First-principles data

compound  symmetry  theory  remark  bulk modulus [GPa]  experiment
Ni$_{3}$Sn$_{4}$  C2/m, no. 12  LDA  -  125  -
FeGe(OH)$_{6}$  P1, no. 1  HSE06+D3  D3 may have made this false  89  FeGe(OH)6 (tetragonal stottite, P42/n): bulk modulus = 78.4 GPa (single crystal, 300 K, high-pressure single-crystal X-ray diffraction)
antiferroelectric orthorhombic PbHfO$_{3}$  -  vdW-DF2  -  116  bulk modulus = 142 GPa (orthorhombic perovskite)
ThO2  Fm-3m  optB86b-vdW  -  197  bulk modulus = 193 GPa (fluorite)
Cs2KMnF6  Fm-3m  r2SCAN+D4  -  40  -
α-ZrW$_{2}$O$_{8}$  -  HSE06  -  100  bulk modulus = 72.5 GPa (cubic)
cubic perovskite TlMnCl$_{3}$  Pm$\bar{3}$m, no. 221  optB88-vdW  -  39  -
scheelite-type HfGeO$_{4}$  -  AM05  -  232  bulk modulus = 242 GPa (high-pressure angle-dispersive powder X-ray diffraction)
manganese tungstate  P2/c  BEEF-vdW  -  114  bulk modulus = 131 GPa (single crystal, high-pressure single-crystal diffraction of Macavei and Schulz)
diopside (CaMgSi2O6)  C2/c  PBEsol, Reuss's bound at 300 K, on the crystal relaxed again in that  -  95  bulk modulus = 109 GPa (diopside, isothermal, P-V-T X-ray diffraction)
Y$_{3}$Al$_{5}$O$_{12}$ garnet  -  PBEsol, Reuss's bound at 300 K, on the crystal relaxed again in that  -  173  bulk modulus = 186 GPa (garnet)
BaMn$_{2}$P$_{2}$  I4/mmm, no. 139  vdW-DF3-opt2  -  93  -
Lu$_{2}$O$_{3}$  Ia$\bar{3}$, no. 206  PBE+D3  -  154  bulk modulus = 161 GPa (powder, sonic resonance)
hexagonal ReB$_{2}$  P6$_{3}$/mmc, no. 194  PET-OMAD, Reuss's bound at 300 K, on a structure that the potential relaxed and DFT didn't  -  305  bulk modulus = 317 GPa (polycrystal, 300 K, resonant ultrasound spectroscopy)
Mn$_{2}$Al$_{3}$Si$_{3}$O$_{11}$(OH)$_{3}$  P2$_{1}$/m, no. 11  revPBE+D3  D3 may have made this false  137  -
spinel ZnGa$_{2}$O$_{4}$  Fd$\bar{3}$m, no. 227  PET-OMAD, Reuss's bound at 300 K, on a structure that the potential relaxed and DFT didn't  -  172  bulk modulus = 233 GPa (spinel)
LuMnO3  P63cm  PBE+U  -  153  -
Ni$_{2}$SiO$_{4}$ spinel  -  rev-vdW-DF2  -  208  bulk modulus = 226 GPa (spinel, single crystal, 298 K, adiabatic)
TbB4  P4/mbm  HSEsol  -  194  bulk modulus = 176.1 GPa (powder, 295 K, diamond-cell XRD to 10 GPa)
bixbyite In$_{2}$O$_{3}$  Ia$\bar{3}$, no. 206  PBEsol, Reuss's bound at 300 K, on the crystal relaxed again in that  -  153  bulk modulus = 192.7 GPa (cubic bixbyite, single crystal)
BaB6  Pm-3m  BLYP  -  137  -
InVO$_{4}$-III  -  PBE  -  78  bulk modulus = 69 GPa (CrVO4-type)
rocksalt YS  -  vdW-DF2  -  83  bulk modulus = 96.9 GPa (single crystal, sound velocity at 30 MHz)
Co3O4  Fd-3m  PBE0  -  234  bulk modulus = 190.5 GPa (polycrystal, 295 K, resonant ultrasound spectroscopy)